Computed values

Pt$_3$S$_4$Se$_4$Sn in P3m1, at 2 GPa by rev-vdW-DF2 => density of states within about 0.4 eV of the Fermi energy 0.227 states/eV per atom
YSn3N4 in P63/mmc by HSE06 hybrid DFT (remark: without LO-TO splitting) => highest-frequency Γ mode without LO–TO splitting 635 1/cm
ScZn4As2 in P42/mnm by MACE-MPA-0 (machine-learned potential) => cell volume per atom 18.4 Å³ per atom
AlCoCu in I4mm, at 8 GPa by GGA-PBEsol => density of states within about 0.2 eV of the Fermi energy 0.475 states/eV per atom, Fermi velocity averaged over the Fermi surface 3.877 10⁵ m/s
Co$_5$Mn$_4$ in I4/mmm, +3.6% uniaxial strain along [100] by r2SCAN+rVV10 => density of states within about 0.2 eV of the Fermi energy 0.418 states/eV per atom, spin polarization near the Fermi level -20.21 %, highest spin magnetic moment among all atomic sites 3.506 μ_B, total energy per atom referenced to zero strain 6.326 meV atom⁻¹, longitudinal stress in uniaxial tension (+) or compression (−) 4.552 GPa
Ni$_3$RuY$_4$ in I4/mmm by r2SCAN meta-GGA => density of states within about 0.4 eV of the Fermi energy 0.593 states/eV per atom
CdCo$_2$In$_2$MgNi$_2$ in P$\bar{4}$m2, at 8 GPa by PBEsol+DMFT => computed E$_{gap}$ 0.00 eV
C$_4$H$_{10}$N$_2$O$_4$ in P2$_1$2$_1$2$_1$ by HSE06+D3(BJ) => cell volume per atom 7.8 Å³ per atom; vs observed: volume = 8.11 Å³/atom (diffraction)